CuAlSi₂O₆ (C2/c) / r2SCAN / volume per atom 10 Å^3/atom
P₄O₆ (P2₁/m) / r2SCAN+rVV10 / volume per atom 16 Å^3/atom [expt.: volume = 16.60 Å³/atom (diffraction)]
Cs₂TeO₄ (Pnma) / PBE0 / volume per atom 25 Å^3/atom
mercury beryllium fluoride HgBeF₄ (I4₁/amd) / r2SCAN / volume per atom 13 Å^3/atom
Mo₇Si₁₅BAsO₄₈ (P1) / r2SCAN+U / volume per atom 12 Å^3/atom
Sr11CdSn12O24 (Amm2) / HSE06+D3 / volume per atom 20 Å^3/atom
K₂TlIn₉Ga₆O₂₄ (C2/m) / r2SCAN / volume per atom 12 Å^3/atom
ZnGe₄(AsO₄)₆ (R-3) / r2SCAN+rVV10 / volume per atom 12 Å^3/atom